crystal & symmetry & system & functional & remark & calculated direct gap E$_{g}$^dir [eV] & expt. \\
\hline
Ba2ZnV2O8 & P21/c & on the r2SCAN structure & LC-ωPBE & - & 10.74 & - \\
sulvanite (Cu$_{3}$VS$_{4}$) & - & r²SCAN-relaxed geometry & DD-r²SCANH with spin-orbit coupling & - & 2.51 & - \\
NdScO3 & Pnma & on the r2SCAN structure & r²SCAN0 & 4f levels left out & 7.30 & NdScO3 (Pnma): optical gap 5.52 eV (extrapolated as a direct edge, at an unstated temperature, by spectroscopic ellipsometry, on a film) \\
BaLa$_{2}$In$_{2}$Se$_{7}$ & Pbam & - & HSE06 hybrid DFT & - & 1.61 & - \\